{"formula": "Li7TaO6", "sg": "R3", "case": "-0.5% biaxial strain in the (10-10) plane", "xc": "r²SCAN", "mean atomic volume [Å³/atom]": 9.1}
{"formula": "monoclinic Cu₂HfTe₃", "sg": "C2/m", "case": "uniaxial strain ε = -2.4% along [100]", "xc": "PBEsol", "mean atomic volume [Å³/atom]": 23.5, "expt.": "unstrained Cu2HfTe3 (C2/m): volume = 24.42 Å³/atom (diffraction)"}
{"formula": "rhombohedral Pb₃SnHgTe₅", "sg": "R3m", "xc": "PBEsol", "mean atomic volume [Å³/atom]": 31.6}
{"formula": "alpha-cristobalite SiO2", "sg": "P41212", "xc": "PBEsol", "mean atomic volume [Å³/atom]": 14.6, "expt.": "volume = 14.35 Å³/atom (diffraction)"}